[r2SCAN+D4] aluminium nitride, at a pressure of 3 GPa (remark: without LO-TO splitting): highest zone-center phonon = 757 cm⁻¹; vs measured: AlN (F-43m): highest zone-centre phonon = 646 cm⁻¹ (film, infrared spectroscopic ellipsometry)
[r²SCAN] HgCdSe2 (Pmn21) (remark: without LO-TO splitting): highest zone-center phonon = 184 cm⁻¹
[GGA-PBEsol] In2Ag2IClBr2 (P4mm) (remark: without LO-TO splitting): highest zone-center phonon = 183 cm⁻¹
[SevenNet-0+D3(BJ) (machine-learned potential)] InGaSeTe (R3m) (remark: without LO-TO splitting): highest zone-center phonon = 236 cm⁻¹
[GGA-PBEsol] TiSi2-type Al2Ru, +2% [100] uniaxial strain (remark: without LO-TO splitting): highest zone-center phonon = 461 cm⁻¹
[PET-OMat-S (machine-learned potential)] B4NPAs2 (P-42m) (remark: without LO-TO splitting): highest zone-center phonon = 832 cm⁻¹
[MACE-MPA-0 (machine-learned potential)] CoFeNi (I4mm) (remark: without LO-TO splitting): highest zone-center phonon = 223 cm⁻¹
[CHGNet 0.3.0+D3(BJ) (machine-learned potential)] Zn2SSe (P-4m2), +1.5% biaxial strain parallel to (001), zero out-of-plane strain (remark: without LO-TO splitting): highest zone-center phonon = 251 cm⁻¹
[PET-OMat-S (machine-learned potential)] HfZr3O8 (Pmm2), +3% biaxial strain in the (010) plane (remark: without LO-TO splitting): highest zone-center phonon = 694 cm⁻¹
[GGA-PBE] cinnabar mercury(II) telluride, (0001) in-plane biaxial strain of +1% (remark: without LO-TO splitting): highest zone-center phonon = 170 cm⁻¹; vs measured: HgTe (zinc blende, F-43m): highest zone-centre phonon = 116 cm⁻¹ (film, 1.5 K, resonant Raman scattering)
[SevenNet-0 (machine-learned potential)] Al2LuScO6 (Pmma) (remark: without LO-TO splitting): highest zone-center phonon = 764 cm⁻¹
[MACE-MPA-0 (machine-learned potential)] dicesium tin hexaiodide double perovskite, +1% biaxial strain parallel to (110), zero out-of-plane strain (remark: without LO-TO splitting): highest zone-center phonon = 148 cm⁻¹